DFT results

Ba$_2$SeH$_2$ [P$\bar{3}$m1, No. 164], fixed Sr$_2$SeH$_2$ cell by HSE -> calculated band gap 2.8 eV
MnRh2Al3 [P4/mmm], +3% biaxial strain in the (110) plane, other dimensions held by HSE (remark: doubtful: the cells may be in different spin or electronic states, so their differences needn't come from the stated change; without LO-TO splitting) -> highest zone-center phonon 370 cm-1
Ge$_3$SnTe$_4$ [I$\bar{4}$2m, No. 121], fixed Cd$_3$SnTe$_4$ cell by r²SCAN -> lowest optical phonon at the zone centre (negative if imaginary) -55.62 cm⁻¹
K$_3$ClI$_2$ [P$\bar{3}$m1, No. 164] by r²SCAN (remark: without LO-TO splitting) -> highest zone-center phonon 153 cm-1
BaCaZnSe$_3$ [Cmcm, No. 63] by DFT-LDA -> electron effective mass 0.40 m_e
Cr$_3$WSi$_8$ [C222, No. 21] by SevenNet-l3i5 (machine-learned potential) (remark: doubtful: the cell and its end members may not have kept one structure) -> energy of mixing from CrSi2 and WSi2 in the Fddd structure 24.71 meV/atom
ScAgSeTe [R$\bar{3}$m, No. 166] by GGA-PBEsol (remark: doubtful) -> mean electronic relative permittivity 13.84, long-wavelength refractive index (mean over directions) 3.721
Sr2IrZn [R3m] by DFT-LDA -> volume 29 Å³/atom
ZnS [P3m1], -1% biaxial strain in the (11-20) plane by GGA-PBEsol (remark: without LO-TO splitting) -> highest zone-center phonon 344 cm-1 [experiment: unstrained ZnS (F-43m): highest zone-centre phonon = 278 cm⁻¹ (at 16 K, by Raman scattering)]
Ta2Pd [I4/mcm] by r²SCAN+rVV10 -> volume 17 Å³/atom
Cu2ZnCdV2O8 [C2/m] by DFT-LDA -> formation energy -1.8 eV/atom
Ag$_2$GaAlO$_4$ [Pmma, No. 51] by SG4 -> calculated smallest direct gap 1.151 eV
MgRuNi$_2$C [P4/mmm, No. 123] by GGA-PBEsol -> formation energy -0.1 eV/atom
As$_2$SO$_6$ [C2/c, No. 15] by GGA-PBEsol (remark: without LO-TO splitting) -> highest zone-center phonon 1209 cm-1
BaSrTe$_2$ [R3m, No. 160] by GGA-PBEsol -> bulk modulus 33 GPa
Y$_3$Sb$_2$S [P$\bar{3}$m1, No. 164] by r²SCAN -> formation energy -1.7 eV/atom
Sc$_3$VN$_4$ [Cmmm, No. 65] by r²SCAN -> density of states within about 0.2 eV of the Fermi level 0.258 states/eV per atom, spin polarisation near the Fermi level 63.19 %
KGaGeSeS$_3$ [P1, No. 1] by r²SCAN -> formation energy -0.8 eV/atom
Cd5HgZn2S8 [P3m1] by AM05 -> electron effective mass 0.12 m_e
CsNa$_2$Sb [R3m, No. 160] by r²SCAN -> electron effective mass 0.16 m_e
MgLa2SiO6 [I4/m] by HSE (remark: without LO-TO splitting) -> highest zone-center phonon 786 cm-1
VZrSnSe6 [R3] by r²SCAN+rVV10 -> volume 24 Å³/atom
AlB2-type scandium diboride [P6/mmm, No. 191] by GGA-PBEsol -> resistivity at 300 K 8 μΩ cm [experiment: resistivity = 55 μΩ cm (293 K, approximate, read from a figure)]
In$_8$P$_7$As [P3m1, No. 156] by rMS-RPBEl -> hole mass (harmonic mean over directions) 0.199 m_e